{"compound": "K4AgAuBiSb", "space_group": "Cm", "method": "SevenNet-0 (machine-learned potential)", "G_VRH [GPa]": 6.15, "Hill Young's modulus EH [GPa]": 16.05}
{"compound": "Lu2O3", "space_group": "R-3", "method": "CHGNet 0.3.0 (machine-learned potential)", "G_VRH [GPa]": 63.65, "Hill Young's modulus EH [GPa]": 162.0, "elastic modulus C11 [GPa]": 259.1, "elastic modulus C12 [GPa]": 108.8, "elastic modulus C13 [GPa]": 60.25, "elastic modulus C33 [GPa]": 149.8, "experiment": "Lu2O3 (Ia-3): Young's modulus = 204 GPa; Lu2O3 (Mn2O3 type, Ia-3): shear modulus = 69.31 GPa (polycrystal, 293 K, 96% dense, resonance)"}
{"compound": "CoPdNi2", "space_group": "I4/mmm", "method": "SevenNet-0 (machine-learned potential)", "G_VRH [GPa]": 54.54, "Hill Young's modulus EH [GPa]": 149.8, "elastic modulus C11 [GPa]": 233.4, "elastic modulus C12 [GPa]": 200.6, "elastic modulus C13 [GPa]": 173.0, "elastic modulus C33 [GPa]": 227.5}
{"compound": "HfZrVN3", "space_group": "P3m1", "method": "PET-OMat-S (machine-learned potential)", "G_VRH [GPa]": 131.8, "Hill Young's modulus EH [GPa]": 332.5, "elastic modulus C11 [GPa]": 385.0, "elastic modulus C12 [GPa]": 139.6, "elastic modulus C13 [GPa]": 165.2, "elastic modulus C33 [GPa]": 385.3}
{"compound": "cubic PbTiO3", "space_group": "Pm-3m", "system": "relaxed from Pmmm", "method": "PBE+U", "G_VRH [GPa]": 91.74, "Hill Young's modulus EH [GPa]": 233.8, "relative total energy (P4mm phase taken as zero) [meV per atom]": 30.86, "polycrystalline Poisson's ratio ν (Hill average)": 0.274, "polycrystalline longitudinal elastic wave velocity vl [km/s]": 6.063, "experiment": "PbTiO3 (P4mm): Young's modulus = 81 GPa (298 K); PbTiO3 (perovskite, P4mm): Poisson's ratio = 0.2 (ceramic, approximate)"}
{"compound": "ordered Ge0.125Si0.875", "space_group": "I-42m", "method": "PET-MAD-S 1.6 (machine-learned potential)", "G_VRH [GPa]": 54.07, "Hill Young's modulus EH [GPa]": 133.8, "elastic modulus C11 [GPa]": 137.6, "elastic modulus C12 [GPa]": 58.59, "elastic modulus C13 [GPa]": 58.39, "elastic modulus C33 [GPa]": 137.7}
{"compound": "TaCo2Ag", "space_group": "P4/mmm", "method": "PET-OMat-S (machine-learned potential)", "G_VRH [GPa]": 92.48, "Hill Young's modulus EH [GPa]": 240.9, "elastic modulus C11 [GPa]": 293.3, "elastic modulus C12 [GPa]": 126.0, "elastic modulus C13 [GPa]": 173.1, "elastic modulus C33 [GPa]": 307.8}
{"compound": "rock-salt HgSe", "space_group": "Fm-3m", "method": "PET-OMat-S (machine-learned potential)", "G_VRH [GPa]": 20.71, "Hill Young's modulus EH [GPa]": 55.02, "elastic modulus C11 [GPa]": 84.38, "elastic modulus C12 [GPa]": 37.85, "elastic modulus C44 [GPa]": 19.17, "polycrystalline Poisson's ratio ν (Hill average)": 0.328, "experiment": "HgSe (F-43m): shear modulus = 14.8 GPa (isotropic average of measured elastic constants), Poisson's ratio = 0.361 (isotropic average of measured elastic constants)"}
{"compound": "Lu4AlNbO10", "space_group": "Cc", "method": "MACE-MPA-0 (machine-learned potential)", "G_VRH [GPa]": 43.60, "Hill Young's modulus EH [GPa]": 112.4, "polycrystalline Poisson's ratio ν (Hill average)": 0.289, "polycrystalline longitudinal elastic wave velocity vl [km/s]": 4.538, "speed of sound (shear waves, polycrystal) [km/s]": 2.471, "ΘD (elastic) [K]": 338.6}
{"compound": "Mg4AlSb", "space_group": "R-3m", "method": "PET-OMAD-S (machine-learned potential)", "G_VRH [GPa]": 25.02, "Hill Young's modulus EH [GPa]": 62.28, "elastic modulus C11 [GPa]": 74.03, "elastic modulus C12 [GPa]": 22.89, "elastic modulus C13 [GPa]": 23.91, "elastic modulus C33 [GPa]": 76.33}
{"compound": "ordered PbS0.25Se0.5Te0.25", "space_group": "Pmm2", "method": "GFN1-xTB (tight binding)", "G_VRH [GPa]": 21.99, "Hill Young's modulus EH [GPa]": 58.33, "polycrystalline Poisson's ratio ν (Hill average)": 0.326, "polycrystalline longitudinal elastic wave velocity vl [km/s]": 3.127, "speed of sound (shear waves, polycrystal) [km/s]": 1.588, "ΘD (elastic) [K]": 176.0}
{"compound": "TaMo", "space_group": "Cmmm", "method": "PET-OMAD-S (machine-learned potential)", "G_VRH [GPa]": 61.20, "Hill Young's modulus EH [GPa]": 167.9, "polycrystalline Poisson's ratio ν (Hill average)": 0.372, "polycrystalline longitudinal elastic wave velocity vl [km/s]": 4.621, "speed of sound (shear waves, polycrystal) [km/s]": 2.087, "ΘD (elastic) [K]": 276.0}
{"compound": "Sc3PbC", "space_group": "Pm-3m", "method": "PET-MAD-S 1.6 (machine-learned potential)", "G_VRH [GPa]": 68.83, "Hill Young's modulus EH [GPa]": 164.8, "elastic modulus C11 [GPa]": 195.3, "elastic modulus C12 [GPa]": 38.22, "elastic modulus C44 [GPa]": 63.01, "polycrystalline Poisson's ratio ν (Hill average)": 0.197}
{"compound": "B1 InN", "method": "GFN1-xTB (tight binding)", "G_VRH [GPa]": 71.65, "Hill Young's modulus EH [GPa]": 179.8, "elastic modulus C11 [GPa]": 284.6, "elastic modulus C12 [GPa]": 41.29, "elastic modulus C44 [GPa]": 49.52, "polycrystalline Poisson's ratio ν (Hill average)": 0.255}
{"compound": "rock-salt CeO", "method": "MACE-MPA-0 (machine-learned potential)", "G_VRH [GPa]": 69.41, "Hill Young's modulus EH [GPa]": 184.9, "elastic modulus C11 [GPa]": 309.8, "elastic modulus C12 [GPa]": 119.8, "elastic modulus C44 [GPa]": 56.15, "polycrystalline Poisson's ratio ν (Hill average)": 0.332}
{"compound": "Hf2GeSiO8", "space_group": "Pm", "method": "PET-OMat-S (machine-learned potential)", "G_VRH [GPa]": 116.3, "Hill Young's modulus EH [GPa]": 296.5, "polycrystalline Poisson's ratio ν (Hill average)": 0.275, "polycrystalline longitudinal elastic wave velocity vl [km/s]": 7.056, "speed of sound (shear waves, polycrystal) [km/s]": 3.931, "ΘD (elastic) [K]": 590.1}
{"compound": "Mg", "space_group": "Fm-3m", "method": "MACE-MPA-0 (machine-learned potential)", "G_VRH [GPa]": 14.63, "Hill Young's modulus EH [GPa]": 38.46, "elastic modulus C11 [GPa]": 45.55, "elastic modulus C12 [GPa]": 29.07, "elastic modulus C44 [GPa]": 21.48, "polycrystalline Poisson's ratio ν (Hill average)": 0.315, "experiment": "Mg (P63/mmc): shear modulus = 16.7 GPa (polycrystal), Poisson's ratio = 0.29 (isotropic); Mg (hcp, P63/mmc): Young's modulus = 44.8 GPa"}
{"compound": "Cu3In2AlO6", "space_group": "C2/m", "method": "MACE-MPA-0 (machine-learned potential)", "G_VRH [GPa]": 45.85, "Hill Young's modulus EH [GPa]": 123.2, "polycrystalline Poisson's ratio ν (Hill average)": 0.343, "polycrystalline longitudinal elastic wave velocity vl [km/s]": 5.747, "speed of sound (shear waves, polycrystal) [km/s]": 2.811, "ΘD (elastic) [K]": 400.2}
{"compound": "Na4VO4", "space_group": "I-4", "method": "PET-OMat-S (machine-learned potential)", "G_VRH [GPa]": 16.42, "Hill Young's modulus EH [GPa]": 42.44, "elastic modulus C11 [GPa]": 47.75, "elastic modulus C12 [GPa]": 27.26, "elastic modulus C13 [GPa]": 25.33, "elastic modulus C33 [GPa]": 55.53}
{"compound": "ordered In0.5Ga0.5As0.25Sb0.75", "space_group": "R3m", "method": "PBE+D3(BJ)", "G_VRH [GPa]": 22.19, "Hill Young's modulus EH [GPa]": 57.52, "elastic modulus C11 [GPa]": 79.26, "elastic modulus C12 [GPa]": 36.91, "elastic modulus C13 [GPa]": 26.28, "elastic modulus C33 [GPa]": 85.97}
{"compound": "β-Y2Si2O7", "space_group": "C2/m", "method": "PET-OMAD-S (machine-learned potential)", "G_VRH [GPa]": 59.31, "Hill Young's modulus EH [GPa]": 156.0, "polycrystalline Poisson's ratio ν (Hill average)": 0.315, "polycrystalline longitudinal elastic wave velocity vl [km/s]": 7.380, "speed of sound (shear waves, polycrystal) [km/s]": 3.835, "ΘD (elastic) [K]": 544.1, "experiment": "shear modulus = 65 GPa, Young's modulus = 188 GPa (beta (type C), ceramic, 300 K, nanoindentation), Poisson's ratio = 0.32"}
{"compound": "Ca4Au2PbBi", "space_group": "R-3m", "method": "PET-OMAD-S (machine-learned potential)", "G_VRH [GPa]": 16.98, "Hill Young's modulus EH [GPa]": 44.76, "elastic modulus C11 [GPa]": 70.57, "elastic modulus C12 [GPa]": 39.80, "elastic modulus C13 [GPa]": 27.77, "elastic modulus C33 [GPa]": 48.63}
{"compound": "Ti2GaAl", "space_group": "Pmmm", "method": "PET-OMAD-S (machine-learned potential)", "G_VRH [GPa]": 61.51, "Hill Young's modulus EH [GPa]": 156.3}
{"compound": "Na6LiAuS4", "space_group": "C2/m", "method": "PET-MAD-S 1.6 (machine-learned potential)", "G_VRH [GPa]": 15.07, "Hill Young's modulus EH [GPa]": 38.67}
{"compound": "EuSnNAs", "space_group": "P3m1", "method": "SevenNet-0 (machine-learned potential)", "G_VRH [GPa]": 5.09, "Hill Young's modulus EH [GPa]": 14.78, "elastic modulus C11 [GPa]": 48.60, "elastic modulus C12 [GPa]": 43.56, "elastic modulus C13 [GPa]": 57.50, "elastic modulus C33 [GPa]": 128.7}
{"compound": "ordered InP0.5As0.5", "space_group": "P-4m2", "method": "DFT (PBE)", "G_VRH [GPa]": 27.36, "Hill Young's modulus EH [GPa]": 70.06, "relative total energy (P3m1 phase taken as zero) [meV per atom]": -7.05, "polycrystalline Poisson's ratio ν (Hill average)": 0.280, "empirically estimated Vickers hardness [GPa]": 4.132, "polycrystalline longitudinal elastic wave velocity vl [km/s]": 4.245}
{"compound": "Li4AsCl", "space_group": "R-3m", "method": "DFT (PBEsol)", "G_VRH [GPa]": 15.73, "Hill Young's modulus EH [GPa]": 37.88, "elastic modulus C11 [GPa]": 60.26, "elastic modulus C12 [GPa]": 13.97, "elastic modulus C13 [GPa]": 7.00}
{"compound": "Zn2SnGeO6", "space_group": "R3", "method": "SevenNet-l3i5 (machine-learned potential)", "G_VRH [GPa]": 79.13, "Hill Young's modulus EH [GPa]": 206.9, "elastic modulus C11 [GPa]": 316.0, "elastic modulus C12 [GPa]": 146.1, "elastic modulus C13 [GPa]": 110.7, "elastic modulus C33 [GPa]": 258.3}
{"compound": "wurtzite ZnO", "method": "PET-OMAD-S (machine-learned potential)", "G_VRH [GPa]": 38.40, "Hill Young's modulus EH [GPa]": 105.7, "elastic modulus C11 [GPa]": 196.6, "elastic modulus C12 [GPa]": 123.2, "elastic modulus C13 [GPa]": 106.6, "elastic modulus C33 [GPa]": 217.3, "experiment": "shear modulus = 46.3 GPa (zincite, 298 K, isotropic average, constant electric field), Young's modulus = 127 GPa (ceramic, 298 K, extrapolated to zero porosity), C11 = 207 GPa (hexagonal, single crystal, 293 K, ultrasonic), C12 = 121 GPa (wurtzite), C13 = 104 GPa (zincite, single crystal, 298 K), C33 = 210.9 GPa (zincite, single crystal, 298 K)"}
{"compound": "V8Al2C3N3", "space_group": "P3m1", "method": "PET-OMat-S (machine-learned potential)", "G_VRH [GPa]": 145.4, "Hill Young's modulus EH [GPa]": 354.9, "elastic modulus C11 [GPa]": 398.3, "elastic modulus C12 [GPa]": 110.0, "elastic modulus C13 [GPa]": 126.2, "elastic modulus C33 [GPa]": 381.0}
{"compound": "ordered InSe0.75S0.25", "space_group": "P3m1", "system": "P3m1 ordering, 0% unlike pairs", "method": "PET-MAD-S 1.6+D3(BJ) (machine-learned potential)", "G_VRH [GPa]": 16.01, "Hill Young's modulus EH [GPa]": 40.85, "elastic modulus C11 [GPa]": 72.08, "elastic modulus C12 [GPa]": 26.02, "elastic modulus C13 [GPa]": 13.45, "elastic modulus C33 [GPa]": 39.95}
{"compound": "TmCo3Ag2", "space_group": "P6/mmm", "method": "PET-OMat-S (machine-learned potential)", "G_VRH [GPa]": 53.46, "Hill Young's modulus EH [GPa]": 139.5, "elastic modulus C11 [GPa]": 200.7, "elastic modulus C12 [GPa]": 91.84, "elastic modulus C13 [GPa]": 65.61, "elastic modulus C33 [GPa]": 225.8}